First-principles data

Compound & Symmetry & System & Theory & Remark & Calculated lowest direct bandgap [eV] & measured \\
\hline
orthorhombic LuLa3Se6 & Pnnm, orthorhombic & geometry: r2SCAN-rVV10 & G0W0 from r²SCAN & - & 1.39 & band gap = 1.26 eV (powder, diffuse reflectance) \\
cubic Ta2Sn2O7 & Fd-3m, cubic & geometry optimized with r2SCAN & QSGW with the vertex & - & 3.20 & - \\
orthorhombic Ba5B3O9F & Pnma, orthorhombic & geometry optimized with r2SCAN & G0W0 from PBE & - & 6.39 & optical gap = 5.42 eV (orthorhombic, Sr5(BO3)3F type, single crystal, 80 K, optical absorption) \\
rhombohedral TlBiS2 (thallium bismuth disulfide) & R-3m, rhombohedral & geometry: r2SCAN-rVV10 & QSGW & - & 1.07 & band gap = 0.4 eV \\
trigonal caesium antimony chloride & P321, trigonal & geometry: r2SCAN-rVV10 & LC-ωPBE & - & 7.38 & Cs3Sb2Cl9 (orthorhombic beta phase, Pnma): optical gap = 2.98 eV (UV-vis diffuse reflectance) \\
Cd4As2Br3 & Pa-3 & - & r²SCAN0 & - & 2.75 & - \\
NaI & Fm-3m & - & r²SCANh & - & 4.99 & band gap = 5.9 eV (300 K, Tl-activated scintillator) \\
monoclinic SrMgF4 (strontium magnesium tetrafluoride) & P21, monoclinic & geometry optimized with r2SCAN & B3LYP & - & 9.33 & - \\
rhombohedral GaF3 (gallium(III) fluoride) & R-3c, rhombohedral & - & HSEsol & - & 7.76 & band gap = 9.8 eV \\
CsGdZnTe3 & Cmcm & on the r2SCAN+rVV10 structure & PBE0 & - & 2.80 & band gap = 2.13 eV (single crystal, single-crystal optical absorption) \\
kesterite-type CZGeS & - & - & GGA-PBE & - & 0.48 & band gap = 2.07 eV (300 K, optical transmission) \\
α-manganese(II) molybdate & C2/m, monoclinic & - & PBE0 & - & 4.57 & - \\
spinel zinc gallium oxide & Fd-3m, cubic & geometry optimized with r2SCAN & HISS & - & 5.70 & - \\
monoclinic Zn2Te3O8 & C2/c, monoclinic & - & B3LYP & it relaxed far from the starting structure & 5.18 & - \\
orthorhombic CdSb (cadmium monoantimonide) & Pbca, orthorhombic & geometry: r2SCAN-rVV10 & G0W0 from r²SCAN & - & 0.80 & - \\
wurtzite gallium mononitride & P63mc, hexagonal & geometry optimized with r2SCAN & DD-r²SCANH with spin-orbit coupling & - & 3.68 & band gap = 3.39 eV (2H, 300 K) \\